Simulation summary

Formula & Symmetry & System & measured & Theory & Remark & Result \\
\hline
CsSTeY & R3m & - & - & EV93 & - & mean electronic dielectric constant ε$_{∞}$ 5.500; isotropically averaged refractive index n(λ → ∞) 2.345; Δn (n$_{e}$ − n$_{o}$) -0.266 \\
CuAl2-type iron distannide & - & - & volume = 18.97 Å³/atom (diffraction) & PET-OMat-S (machine-learned potential) & not the ground state & V/N 19.2 Å^3/atom \\
Ba$_{2}$H$_{5}$Ir & I4mm & - & - & DFT-HSE06 & - & calculated bandgap energy 0.78 eV \\
AsGa$_{2}$InSb$_{2}$ & P3m1 & -4.5% biaxial (10$\bar{1}$0) strain at constant perpendicular cell length & - & DFT-r2SCAN & - & ⟨d$_{NN}$⟩ 2.538 Å; minimum first-shell distance around Ga 2.503 Å; longest Ga–neighbour distance in the first coordination sphere 2.593 Å \\